Simulation summary

crystal & symmetry & functional & remark & result & experiment \\
\hline
Rb2SmTmS4 & P2/m & HSE06 & 4f levels left out & calculated minimum direct energy gap 3.15 eV & - \\
CsRbMnBr4 & P21/m & HSE06 & - & calculated minimum direct energy gap 4.68 eV & - \\
Ac2PaN4 & Pbam & HSE06 & - & calculated minimum direct energy gap 0.45 eV & - \\
Ba2Mn2Sb2O & P63/mmc & HSE06 & - & calculated minimum direct energy gap 1.62 eV; calculated band gap in the presence of spin-orbit coupling 1.29 eV & band gap 0.59 eV (single crystal, transport gap) \\
Sr4GaTaO8 & Cmmm & HSE06 & - & calculated minimum direct energy gap 5.43 eV; calculated band gap in the presence of spin-orbit coupling 5.15 eV; calculated lowest direct energy gap with spin–orbit effects 5.38 eV & - \\
KNaCoO3 & C2/c & HSE06 & - & calculated minimum direct energy gap 2.35 eV & - \\
Tl2PbNpF8 & I-4m2 & HSE06 & - & calculated minimum direct energy gap 3.46 eV & - \\
Ca6Co3RhO12 & P-1 & HSE06 & - & calculated minimum direct energy gap 0.89 eV & - \\